Calculated properties

ordered Hg₀.₅Cd₀.₅S₀.₅Te₀.₅ (P3m1), uniaxial [112̄0] strain of +1.5% by PET-OMAD-S (machine-learned potential) (remark: without LO-TO splitting) -> highest optical phonon frequency at Γ 236 cm^-1
Li2SrTa2S7 (I4/mmm), at 8 GPa by DFT (PBE) -> cell parameter a 4.803 Å, lattice constant c 18.82 Å, crystal density 5.263 g cm⁻³, avg. NN distance rNN 2.439 Å, distance from strontium to the closest atom in its first coordination shell 3.228 Å, distance from Sr to its farthest first-shell neighbor 3.396 Å
Mg2CdZnO4 (P3m1), -2% biaxial strain in the (11-20) plane by DFT (PBEsol) -> ε⊥ (normal to the (112̄0) plane) 2.452 %
D022 TaAl₃ by DFT (PBEsol) -> volume per atom 15.6 A^3/atom; vs experimental value: volume = 15.75 Å³/atom (293 K, diffraction)
SnSi₂O₆ (C222) by rigid-ion Morse (force field) -> volume per atom 16.8 A^3/atom
ZrWN (Cm), on the lattice of TiWN by r2SCAN meta-GGA -> DOS within ~0.2 eV of EF 0.276 states/eV per atom
Nb2O5 (Pmm2), +1% biaxial strain in the (010) plane by HSE06@PBE -> calculated minimum direct band gap 3.951 eV; vs experimental value: unstrained Nb2O5 (orthorhombic T-phase, Pbam): band gap = 3.42 eV (powder, UV-vis spectroscopy)
CuCoNi (I4mm) by PET-OMat-S (machine-learned potential) -> polycrystalline shear modulus in the Voigt-Reuss-Hill approximation 77.25 GPa, Hill-averaged Young's modulus 202.0 GPa, elastic constant C11 306.9 GPa, elastic constant C12 79.32 GPa, elastic constant C13 143.4 GPa, elastic constant C33 228.9 GPa
ordered Ga₀.₅Al₀.₅N (P3m1), uniaxial [11̄00] strain of -0.5% by LAK -> volume per atom 11.1 A^3/atom
kesterite Cu₂ZnGeSe₄, -0.75% (001) biaxial strain by DFT (PBEsol) -> strain energy per atom 0.662 meV atom⁻¹, mean in-plane stress σ∥ (positive = tensile) -0.616 GPa
Ta₂ZnGe (Pmmm) by DFT (PBE) -> cell parameter a 2.858 Å, unit-cell parameter b 4.042 Å, lattice constant c 5.703 Å, crystal density 12.60 g cm⁻³, avg. NN distance rNN 2.852 Å
GaSe, nanosheet, -0.8% equibiaxial in-plane strain by DFT (PBE) -> lowest Γ-point phonon frequency excluding acoustic modes (imaginary reported as negative) 53.59 cm^-1